{"compound": "Bi2LaO4Cl", "space_group": "P4/mmm, no. 123", "system": "on the lattice of YBi2O4Cl", "method": "DFT-PBEsol", "Debye temperature derived from elastic moduli [K]": 297.2}
{"compound": "GeSSe", "space_group": "P3m1, no. 156", "method": "r2SCAN+rVV10", "calculated minimum direct band gap [eV]": 1.044}
{"compound": "TiTaC2", "space_group": "P4/mmm, no. 123", "method": "DFT-PBE", "bulk modulus B_0 [GPa]": 292}
{"compound": "Ni3B", "space_group": "Pnma, no. 62", "system": "-1.2% uniaxial strain along [010]", "method": "DFT (r2SCAN)", "calculated E_gap [eV]": 0.0, "measured": "unstrained Ni3B (Pnma): band gap 0 eV (a metal, no gap)"}
{"compound": "SnSTe", "system": "nanosheet", "method": "hybrid DFT (HSE06)", "remark": "doubtful: this k-mesh is coarse for a metal", "E_vac − E_F [eV]": 5.7}
{"compound": "Pb2Cs2ClBr5", "space_group": "Fmm2, no. 42", "system": "-2.4% biaxial strain in the (010) plane", "method": "rev-vdW-DF2", "calculated E_gap [eV]": 1.6}
{"compound": "SiGe3O8", "space_group": "C2, no. 5", "method": "DFT-PBEsol", "a [Å]": 7.067, "b-axis length [Å]": 7.058, "c [Å]": 7.091, "density [g/cm^3]": 3.512, "⟨d_NN⟩ [Å]": 1.700, "conventional unit cell angle β [degrees]": 90.05}
{"compound": "Al2GaInN4", "space_group": "Cm, no. 8", "system": "-1.2% uniaxial strain along [010]", "method": "DFT-PBEsol", "lowest zone-center optical phonon frequency (negative if imaginary) [cm^-1]": 112.0, "direction-averaged optical dielectric constant": 5.599, "n_avg (long-wavelength limit, mean over directions)": 2.366}
{"compound": "Zr2GeSiO8", "space_group": "P3, no. 143", "method": "SevenNet-l3i5 (machine-learned potential)", "heat of formation [eV/atom]": -2.7}
{"compound": "4H-Au", "method": "EAM (force field)", "elastic constant C44 [GPa]": 22.45}
{"compound": "ZnCd2PbSe4", "space_group": "P3m1, no. 156", "system": "at 3 GPa", "method": "GLLB-SC", "calculated minimum direct band gap [eV]": 2.112}
{"compound": "A15 Ti3Hg", "space_group": "Pm-3n", "method": "DFT-PBEsol", "electronic DOS in a window of about ±0.2 eV centered on the Fermi energy [states/eV per atom]": 0.864}
{"compound": "Ni3PdSi4", "space_group": "Pm, no. 6", "method": "DFT-PBE", "heat of formation [eV/atom]": -0.5}
{"compound": "TiSi2-type TiGe2", "method": "DFT (r2SCAN)", "a [Å]": 5.044, "b-axis length [Å]": 8.623, "c [Å]": 8.736, "density [g/cm^3]": 6.752, "⟨d_NN⟩ [Å]": 2.618, "d_min(Ge–first shell) [Å]": 2.618, "measured": "a = 8.611, b = 5.031, c = 8.789 Å (powder XRD, on the paper's own axes), density 6.69 g/cm³ (TiSi2 type, X-ray)"}
{"compound": "BaPbSn2S4", "space_group": "C2/m", "system": "+1.5% biaxial strain in the (010) plane, other dimensions held", "method": "DFT-PBEsol", "⟨d_NN⟩ [Å]": 2.852, "d_min(Pb–first shell) [Å]": 2.961, "longest Pb bond length in the first coordination shell [Å]": 2.996}
{"compound": "Sn4S5Se3", "space_group": "Cm, no. 8", "system": "-1% biaxial strain in the (001) plane", "method": "DFT-PBEsol", "longest Sn bond length in the first coordination shell [Å]": 2.700, "lattice strain perpendicular to the (001) planes [%]": 0.444}
{"compound": "Hf2CaSrO6", "space_group": "I-42m, no. 121", "method": "optB86b-vdW", "hole conductivity effective mass (directional harmonic mean) [mₑ]": 1.029}
{"compound": "NbSSe", "system": "sheet, -0.75% uniaxial strain in its plane, at right angles to a shortest lattice vector", "method": "DFT (r2SCAN)", "electronic DOS in a window of about ±0.2 eV centered on the Fermi energy [states/eV per atom]": 0.912, "elastic strain energy [meV/atom]": 0.469, "2D uniaxial stress σ (positive in tension) [N/m]": -0.668}
{"compound": "C49 TiSi2", "space_group": "Cmcm", "system": "+1.5% uniaxial strain along [010], other dimensions held", "method": "DFT-PBEsol", "⟨d_NN⟩ [Å]": 2.489, "d_min(Si–first shell) [Å]": 2.396, "longest Si bond length in the first coordination shell [Å]": 3.139}
{"compound": "Na3Sb", "space_group": "Pmm2, no. 25", "system": "+2.4% uniaxial strain along [010], other dimensions held", "method": "SCAN", "remark": "doubtful", "electronic DOS in a window of about ±0.2 eV centered on the Fermi energy [states/eV per atom]": 0.208, "avg. Fermi velocity v_F [10⁵ m/s]": 7.068}
{"compound": "TaS2", "system": "nanosheet", "method": "DFT-PBEsol", "a [Å]": 3.328, "⟨d_NN⟩ [Å]": 2.460, "distance between the outermost atomic planes [Å]": 3.074, "d_min(Ta–first shell) [Å]": 2.460, "longest Ta bond length in the first coordination shell [Å]": 2.460}
{"compound": "Ba2SbTaO6", "space_group": "Fm-3m", "system": "at 10 GPa", "method": "HSEsol", "calculated minimum direct band gap [eV]": 2.179}
{"compound": "ZrNbPb2O6", "space_group": "P4/mmm, no. 123", "method": "SevenNet-0 (machine-learned potential)", "lowest zone-center optical phonon frequency (negative if imaginary) [cm^-1]": -106.8}
{"compound": "AlGaB2N4", "space_group": "R3m, no. 160", "method": "DFT-PBEsol", "remark": "without LO-TO splitting", "highest phonon wavenumber at q = 0 (without LO–TO splitting) [cm^-1]": 1170}